First-principles data

Ga2Te3 (I41md) was studied in r2SCAN and r2SCAN+rVV10, where its n (E ⊥ c) equals 2.727 and its refractive index for polarisation parallel to the c-axis equals 2.612.

NaSnP (P63mc) was studied in r2SCAN and r2SCAN+rVV10, where its n (E ⊥ c) equals 3.189 and its refractive index for polarisation parallel to the c-axis equals 2.581.

Within r2SCAN and r2SCAN+rVV10, ZnN2H4Te (P21) is found to have a RI for light linearly polarised in the direction θ = 1° (from z), φ = 0° (from x) of 1.919, an index of refraction for b-polarized light of 2.192 and a RI for light linearly polarised in the direction θ = 89° (from z), φ = 180° (from x) of 2.278.

As measured, Ga2Se3 (F-43m) has a refractive index of 2.7 (Wemple-DiDomenico fit to the index from reflectance below the gap). Within DFT-r2SCAN, Ga2Se3 (I41md) is found to have a n (E ⊥ c) of 2.389 and a refractive index for polarisation parallel to the c-axis of 2.314.

Sr3C3Te (P-6m2) was studied in DFT-r2SCAN, where its n (E ⊥ c) equals 2.185 and its refractive index for polarisation parallel to the c-axis equals 2.580.

LiY(BH4)4 (P-42m) was studied in DFT-r2SCAN, where its n (E ⊥ c) equals 1.612 and its refractive index for polarisation parallel to the c-axis equals 1.539.

beta-KBiP2Se6 was studied in DFT-r2SCAN, where its RI for light linearly polarised in the direction θ = 10° (from z), φ = 180° (from x) equals 2.597, its RI for light linearly polarised in the direction θ = 80° (from z), φ = 0° (from x) equals 2.719 and its index of refraction for b-polarized light equals 2.849.

Within DFT-r2SCAN, Zn3BeS4 (I-42m) is found to have a n (E ⊥ c) of 2.311 and a refractive index for polarisation parallel to the c-axis of 2.303.